| Crystal | Symmetry | System | Theory | Result | expt. |
|---|---|---|---|---|---|
| TiNbAlC | P-6m2, no. 187 | under biaxial strain of +1.6% in the (0001) plane | r2SCAN | lattice constant a 3.118 Å; lattice constant c 13.72 Å; density 5.167 g/cm³; mean distance to the nearest neighbour 2.329 Å; shortest distance from Nb to its first shell of neighbours 2.205 Å; longest distance from Nb to its first shell of neighbours 2.205 Å | - |
| BaMnZn2 | P4/mmm | spins ferromagnetic | PBEsol | energy of formation 0.16 eV/atom | - |
| Ge3Si7 | Imm2 | at 2 GPa | Tersoff (force field) | volume 20.3 Å³/atom | - |
| SmRhIn5 | P4/mmm, no. 123 | - | LAK | net moment 0.82 μB/atom | - |
| AlPO4 | I-4, no. 82 | -1.2% axial strain in the [110] direction | PBEsol | lowest optical phonon at the zone centre (negative if imaginary) 118.4 cm⁻¹ | - |
| PtPdSe2S2 | P2_1/c, no. 14 | under biaxial strain of +0.8% in the (001) plane | PBEsol | longest distance from Pd to its first shell of neighbours 2.425 Å; strain normal to the (001) plane -0.205 % | - |
| Si7Ge3Sn4 | Imm2, no. 44 | - | r2SCAN | longest distance from Ge to its first shell of neighbours 2.604 Å | - |
| FeAl | Pm-3m, no. 221 | under an applied pressure of 2.5 GPa | r2SCAN | density of states within about 0.2 eV of the Fermi level 0.998 states/eV per atom; mean Fermi velocity 3.307 10⁵ m/s; spin polarisation near the Fermi level -81.91 %; largest spin moment on one atom 0.820 μB | FeAl (Pm-3m) at ambient pressure: ordered moment 0 μB (for Fe) |